Computed values

At the HSE06 hybrid DFT level, Al5C3N (P63mc) (+1% uniaxial strain along [11-20], other dimensions held) shows a theoretical bandgap of 1.65 eV. Experimentally, unstrained Al5C3N (alloy, P63/mmc) has a band gap of 2.2 eV. At the HSE06 hybrid DFT level, trigonal silver fulminate (AgNCO) (R-3) (at 12 GPa) shows a theoretical bandgap of 4.24 eV. At the HSEsol level, TaSiP (P4/nmm) (on the lattice of TaSiAs) shows a theoretical bandgap of 0.00 eV. According to HSE06 hybrid DFT, Mo2PtCu (Pmm2) has a theoretical bandgap of 0.00 eV. According to DFT-LDA, TiZn2Si (P4/mmm) (+1% biaxial strain in the (001) plane) has a theoretical bandgap of 0.00 eV. According to DD-RSH-CAM, Ca2BiSbO6 (R-3, rhombohedral) (in the Ba2BiSbO6 lattice) has a theoretical bandgap of 4.25 eV. According to GW (G0W0 from r²SCAN), wurtzite-derived BeSiN2 (under biaxial strain of -0.8% in the (001) plane) has a theoretical bandgap of 6.91 eV. At the DFT (PBEsol) level, Zr5Nb3Pd2 (Amm2, orthorhombic) shows a theoretical bandgap of 0.00 eV. According to optB88-vdW, Ca2Li3Ga (Cm, monoclinic) (in the Ca2Au3Ga lattice) has a theoretical bandgap of 0.00 eV. At the PBE0-1/3 level, MgV2O6 (C2/m, monoclinic) (-3.6% strain along the [100] axis, no transverse cell relaxation) (remark: doubtful: a label or description may not fit the structure that was computed) shows a theoretical bandgap of 5.85 eV. According to HSE06 hybrid DFT, MgHfPd2 (Fm-3m) (+3% biaxial strain in the (111) plane, other dimensions held) has a theoretical bandgap of 0.00 eV. At the DD-r²SCANH+SOC level, Ca2La2Ag2SeS5 (Cm, monoclinic) shows a theoretical bandgap of 2.12 eV. According to PBEsol+D3(BJ), vacancy-ordered double perovskite Rb2TeBr6 (in the Cs2TeBr6 lattice) has a theoretical bandgap of 1.52 eV. Measurements on unstrained Rb2TeBr6 (Fm-3m) find an optical gap of 2.07 eV (powder, UV-visible absorption edge). According to HSE06 hybrid DFT, Ti4Se5Te3 (P3m1, trigonal) (in the Mo4Se5Te3 lattice) has a theoretical bandgap of 0.00 eV. According to DFT (PBEsol), CaLaPdAu (Amm2, orthorhombic) has a theoretical bandgap of 0.00 eV. According to DFT (PBEsol), Zn5S2Se3 (R3m, rhombohedral) has a theoretical bandgap of 1.32 eV. In experiments on ZnS0.4Se0.6 (alloy, F-43m), the band gap is 2.83 eV (film, optical transmittance). At the HSE06 hybrid DFT level, GaSbSSe3 (P1) shows a theoretical bandgap of 2.32 eV. At the HSE06 hybrid DFT level, SrCr2C2 (I4/mmm, tetragonal) (+1% biaxial (001) strain at constant perpendicular cell length) shows a theoretical bandgap of 0.00 eV. At the DFT-LDA level, MgLu3O (Pm-3m, cubic) (+3% biaxial (111) strain at constant perpendicular cell length) shows a theoretical bandgap of 0.00 eV. According to DFT (PBEsol), Mo2S3Se (Imm2, orthorhombic) has a theoretical bandgap of 0.00 eV. Experiment gives Mo2S3Se (alloy, P63/mmc) an optical gap of 1.79 eV (1 layer, photoluminescence). According to DFT (PBEsol), Tl2SiSe3 (P-1, triclinic) (-2.4% biaxial (001) strain at constant perpendicular cell length) has a theoretical bandgap of 1.12 eV. As measured, unstrained Tl2SiSe3 (phase not stated) has a band gap of 2.1 eV. According to HSE06 hybrid DFT, TaW2 (Cmmm, orthorhombic) has a theoretical bandgap of 0.00 eV. At the SCAN level, NbPd2 (I4/mmm, tetragonal) shows a theoretical bandgap of 0.00 eV. At the HSE06 hybrid DFT level, In5Ga2Sb7 (I-4m2, tetragonal) shows a theoretical bandgap of 0.25 eV.